{"compound": "RuPt7N16", "space_group": "R-3", "method": "r²SCAN", "mass density [g/cc]": 12.48, "energy above the convex hull of competing phases [meV/atom]": 398, "cohesive energy [eV/atom]": 4.73, "N(E_F) [per eV per atom]": 0.27}
{"compound": "Ta2Te", "space_group": "P4/nmm", "system": "(001) surface", "method": "vdW-DF3-opt2", "surface energy γ [J m-2]": 0.26}
{"compound": "In2S3", "space_group": "R-3m", "expt.": "In2S3 (I41/amd): cohesive energy 3.45 eV per atom (heats of formation); In2S3 (β, I41/amd): density 4.63 g/cm³ (300 K)", "method": "r²SCAN+rVV10", "mass density [g/cc]": 4.83, "energy above the convex hull of competing phases [meV/atom]": 32, "cohesive energy [eV/atom]": 3.64}
{"compound": "PbMg8Cd23Se32", "space_group": "P-42m", "method": "HSEsol", "calculated fundamental gap including spin–orbit effects [eV]": 1.23, "mass density [g/cc]": 5.16, "energy above the convex hull of competing phases [meV/atom]": 23}
{"compound": "Pt2Mg5K", "space_group": "Immm", "method": "r²SCAN+rVV10", "mass density [g/cc]": 4.84, "cohesive energy [eV/atom]": 3.20, "N(E_F) [per eV per atom]": 0.339}
{"compound": "K2S3", "space_group": "Cmc21", "expt.": "formation enthalpy -467.3 kJ/mol (powder, 298.15 K, National Bureau of Standards selected value from evaluated thermochemical measurements)", "method": "r²SCAN+rVV10", "E_form [eV/atom]": -0.97}
{"compound": "vacancy-ordered double perovskite TiK2Cl6", "method": "r²SCAN+rVV10", "net magnetization [μB/atom]": 0.00}
{"compound": "CdAsP", "space_group": "Pna21", "method": "HSEsol", "atomic volume [A^3/atom]": 24.5}
{"compound": "Sn3SrS4", "space_group": "Pm", "method": "r²SCAN+rVV10", "E_form [eV/atom]": -0.98}
{"compound": "HfCuSi2", "space_group": "P4/nmm", "system": "compare: mixture", "method": "RPBE against the same mixture relaxed again", "RPBE reaction energy for formation from the competing phases [meV/atom]": 0.0}
{"compound": "CuAu-type GaCuS2", "expt.": "GaCuS2 (gallite, I-42d): density 4.36 g/cm³", "method": "r²SCAN", "mass density [g/cc]": 4.42, "energy above the convex hull of competing phases [meV/atom]": 10, "cohesive energy [eV/atom]": 3.85}
{"compound": "WSrN3", "space_group": "P1", "method": "r²SCAN", "E_form [eV/atom]": -0.82}
{"compound": "VTiC2", "space_group": "R-3m", "method": "PBEsol", "shear modulus [GPa]": 218, "elastic modulus [GPa]": 525}
{"compound": "FeIrO4", "space_group": "I41md", "method": "HSE06", "net magnetization [μB/atom]": 0.00}
{"compound": "Magnéli phase V7O13", "expt.": "volume 9.93 Å³/atom (diffraction)", "method": "r²SCAN+U+rVV10", "atomic volume [A^3/atom]": 10.0}
{"compound": "Ba2Sn3O8", "space_group": "C2/m", "method": "r²SCAN", "atomic volume [A^3/atom]": 16.2}
{"compound": "ZnNi2La2", "space_group": "Immm", "method": "PBEsol", "atomic volume [A^3/atom]": 19.6}
{"compound": "A-site-ordered perovskite Fe4Cu3SrO12", "method": "r²SCAN", "maximum atomic magnetic moment μ_max [μ_B]": 3.16, "μ_0M_s [T]": 0.79, "absolute value of the spin polarization at E_F [%]": 77, "ferromagnetic stabilization energy relative to the lowest competing magnetic order [meV per magnetic atom]": 29}
{"compound": "Na2MnS2O8", "space_group": "C2/c", "method": "r²SCAN+U+rVV10", "maximum atomic magnetic moment μ_max [μ_B]": 4.27, "μ_0M_s [T]": 0.00, "ferromagnetic stabilization energy relative to the lowest competing magnetic order [meV per magnetic atom]": -3}
{"compound": "Hf4Zr3N8", "space_group": "C2/m", "system": "(20-1) surface", "method": "r²SCAN", "r2SCAN molecular adsorption energy of CH4 [eV]": -0.18}
{"compound": "MnFe14Si", "space_group": "Pm-3m", "method": "r²SCAN", "maximum atomic magnetic moment μ_max [μ_B]": 3.35, "μ_0M_s [T]": 2.45, "absolute value of the spin polarization at E_F [%]": 34, "ferromagnetic stabilization energy relative to the lowest competing magnetic order [meV per magnetic atom]": 21}
{"compound": "Cd4HgTe5", "space_group": "R3m", "method": "r²SCAN+rVV10", "mass density [g/cc]": 6.18, "energy above the convex hull of competing phases [meV/atom]": 2, "cohesive energy [eV/atom]": 2.30}
{"compound": "SnZnCu2SeS3", "space_group": "P1", "method": "r²SCAN", "bulk modulus [GPa]": 74}
{"compound": "AlBi8Y7Ca8Se32", "space_group": "Cm", "method": "HSEsol", "net magnetization [μB/atom]": 0.00}
{"compound": "VBa2O4", "space_group": "P21/c", "method": "r²SCAN+U", "remark": "the magnetic order is undecided", "net magnetization [μB/atom]": 0.14}
{"compound": "3R-GaCuO2", "method": "r²SCAN, without spin-orbit coupling, over all directions", "conduction-band effective mass [m_e]": 0.51}
{"compound": "ZrN", "space_group": "P63/mmc", "system": "(10-10) surface", "method": "r²SCAN", "surface energy γ [J m-2]": 2.09}
{"compound": "zircon-type LuPO4", "space_group": "I41/amd", "method": "PBEsol ΔSCF, scaled to measurement", "est. first 4f-to-5d transition energy of Ce(III) in absorption [eV]": 3.84}
{"compound": "Nb2TiB4", "space_group": "Immm", "system": "(112) surface", "method": "PBEsol", "surface energy γ [J m-2]": 3.36}
{"compound": "NdAsO4", "space_group": "I41/amd", "system": "C on As's site", "method": "derived from HSE06, and from the study of a defect (r²SCAN+rVV10, against HSE06's band edges, with one trapped carrier's self-interaction removed)", "ionized C impurity formation energy for E_F at the top of the valence band [eV]": 5.46}
{"compound": "SnMgCu2Te4", "space_group": "I-42m", "system": "(001) surface", "method": "r²SCAN", "remark": "may be polar", "surface energy γ [J m-2]": 0.74}
{"compound": "CoFeMn2", "space_group": "F-43m", "system": "(110) surface", "method": "r²SCAN", "work function φ [eV]": 4.59}